Calculated properties

At the r2SCAN+rVV10 level, Ag4IBr3 (Pm-3m) shows a formation enthalpy of -0.4 eV/atom.

At the r2SCAN level, ordered GeTe$_{0.25}$S$_{0.75}$ (R3, no. 146) shows a formation enthalpy of -0.2 eV/atom.

According to r2SCAN+rVV10, disodium tetrachloropalladate (P2$_1$/c, no. 14) has a formation enthalpy of -1.5 eV/atom.

According to r2SCAN, AuCaSi (P$\bar{6}$m2, no. 187) (no spin) has a formation enthalpy of -0.7 eV/atom.

According to r2SCAN, Hg$_2$PCl$_2$ (C2/m, no. 12) has a formation enthalpy of -0.6 eV/atom.

At the r2SCAN+rVV10 level, MgH2F4 (Pnnm) shows a formation enthalpy of -2.6 eV/atom.

According to PBE, NiAs-type nickel bismuthide has a formation enthalpy of 0.0 eV/atom. Experiment gives it a formation enthalpy of -7.41 kJ/mol, or -0.0384 eV per atom (at 298 K, by solution calorimetry).

At the r2SCAN level, MgTiIr2Sb2 (I-42d) shows a formation enthalpy of -0.7 eV/atom.